Simulation summary

- famatinite Cu3SbS4 [I-42m]: HISS (remark: doubtful) calculated energy band gap 0.8 eV; vs experimental value: band gap = 0.74 eV (famatinite, 298 K)
- Ta$_{2}$W$_{2}$Cu [C2/m, monoclinic]: hybrid DFT (HSE06) calculated energy band gap 0.0 eV
- scheelite-type ScVO$_{4}$, (001) biaxial strain, ε = -0.75%: evGW0@r2SCAN calculated energy band gap 4.6 eV; vs experimental value: unstrained ScVO4 (I41/amd): optical gap = 3.49 eV (77 K, lowest band of the luminescence excitation spectrum)
- orthorhombic Pb3SnSTeSe2 [Pmm2], -1% [100] uniaxial strain: hybrid DFT (HSE06) calculated energy band gap 0.6 eV
- CsRb2P [Fm-3m]: SG4 calculated energy band gap 0.9 eV
- Na$_{2}$LiAg$_{2}$AuC$_{6}$ [C2, monoclinic]: BLYP calculated energy band gap 2.4 eV
- chalcopyrite CuAlTe$_{2}$, (100) biaxial strain, ε = +1.5%: r2SCAN0 calculated energy band gap 3.1 eV; vs experimental value: unstrained CuAlTe2 (I-42d): band gap = 2.06 eV (approximate)
- zinc-blende InSb, +2.4% strain applied along the [001] axis: hybrid DFT (HSE06) calculated energy band gap 0.2 eV; vs experimental value: unstrained InSb (sphalerite, F-43m): band gap = 0.17 eV (300 K, direct)
- AgZn$_{3}$InSe$_{5}$ [P1, triclinic]: r2SCAN0 calculated energy band gap 2.7 eV
- GaAl$_{3}$Sb$_{4}$ [Amm2, orthorhombic]: GLLB-SC calculated energy band gap 1.0 eV
- NaBa2AgBr6 [R3]: r2SCAN+D3(BJ)-ATM calculated energy band gap 3.6 eV
- WB$_{4}$ [P6$_{3}$/mmc, hexagonal]: hybrid DFT (HSE06) calculated energy band gap 0.0 eV
- Cu2PtAl3 [Cmmm]: hybrid DFT (HSE06) calculated energy band gap 0.0 eV
- Ru5Ge [P2/m], +2% uniaxial strain along [010]: HISS calculated energy band gap 0.0 eV
- GeSi$_{3}$ [I-42d, tetragonal], -3% strain applied along the [100] axis: LC-ωPBE calculated energy band gap 4.7 eV
- ScNi$_{4}$Ga [F-43m, cubic]: N12 calculated energy band gap 0.0 eV